{"compound": "Na3Mn6O13", "space_group": "C2/m", "method": "r2SCAN", "largest spin moment on one atom [μB]": 3.160}
{"compound": "Nb3CrCo2B", "space_group": "Fd-3m, cubic", "method": "PBE", "largest spin moment on one atom [μB]": 0.010}
{"compound": "Li4Fe3CoO8", "space_group": "R-3m", "system": "+1% uniaxial strain along [0001]", "method": "r2SCAN", "largest spin moment on one atom [μB]": 4.086}
{"compound": "Sc2Co5B4", "space_group": "Pbam, orthorhombic", "method": "PBE", "largest spin moment on one atom [μB]": 0.000}
{"compound": "Eu2MnSi2O7", "space_group": "P-421m", "experiment": "ordered moment 7.3 μB (for Eu, 3 K, neutron powder diffraction)", "method": "PBE+U", "largest spin moment on one atom [μB]": 6.730}
{"compound": "rutile MoO2", "space_group": "P42/mnm", "system": "started as rutile", "method": "PBE", "largest spin moment on one atom [μB]": 1.810}
{"compound": "Hf3VS8", "space_group": "P-3m1, trigonal", "system": "ε_biax = -1% in the (0001) plane", "method": "LDA", "largest spin moment on one atom [μB]": 1.070}
{"compound": "Ni21C6Sb2", "space_group": "Fm-3m", "method": "PBE", "largest spin moment on one atom [μB]": 0.000}
{"compound": "BaInCrO4", "space_group": "P-6, hexagonal", "method": "PBE+U", "largest spin moment on one atom [μB]": 2.980}
{"compound": "tolbachite (copper dichloride)", "system": "+4.5% [100]/[010] shear strain", "experiment": "unstrained CuCl2 (monoclinic layered, C2/m): ordered moment 0.5 μB (for Cu, 2 K, neutron powder diffraction)", "method": "r2SCAN", "largest spin moment on one atom [μB]": 0.562}
{"compound": "barium manganese arsenide (BaMn2As2)", "space_group": "I4/mmm, tetragonal", "system": "ε_biax = +3% in the (110) plane", "experiment": "unstrained BaMn2As2 (tetragonal ThCr2Si2-type, I4/mmm): ordered moment 3.88 μB (for Mn, 10 K, neutron powder diffraction)", "method": "r2SCAN", "largest spin moment on one atom [μB]": 3.708}
{"compound": "SrLaNi3O7", "space_group": "Cm", "method": "PBE+U", "largest spin moment on one atom [μB]": 2.050}